Simulation summary

Task: estimate the r²SCAN result for LaGa (Pnma).
Answer: ρ_calc 6.23 g cm⁻³, cohesive energy (E_coh) 4.07 eV/atom and DOS(EF) 0.548 per eV per atom

Q: What does r²SCAN give for K3NaMo2O8 (P-3m1)?
A: The atomic volume is 16.9 Å3/atom.
Experimentally, K3NaMo2O8 (C2/c) has a volume of 17.14 Å³/atom (290 K, diffraction).

Task: estimate the r²SCAN+U result for K3Mn4F12 (P4/mmm).
Answer: ρ_calc 3.38 g cm⁻³, decomposition energy ΔEd (compound minus competing phases) 0 meV/atom and DOS(EF) 0.15 per eV per atom

Q: What does GGA-PBE give for MgPtSi (Pnma)?
A: The atomic volume is 16.4 Å3/atom.